First-principles data

1. Sr2Fe2OS2F2 (space group I4/mmm, no. 139): PBEsol lattice constant a 3.916 Å, lattice constant c 17.85 Å; vs experiment: a = 4.036, c = 17.991 Å (tetragonal layered oxychalcogenide, 300 K, neutron powder diffraction)
2. Sc2PdCu (space group P4/mmm), (110) surface, 9.2 Å film: PBEsol surface energy 1.37 J/m2
3. (10-10)-oriented ZrRh3Ge2 surface (space group P6_3/mmc, no. 194), film thickness 7.3 Å: r²SCAN+SOC (remark: doubtful: it includes the strain energy of another functional's geometry) surface energy 1.94 J/m2
4. (100)-oriented Fr2MoOCl5 surface (space group I4mm, no. 107), film thickness 3.6 Å: r²SCAN largest spin moment on one atom 0.481 μB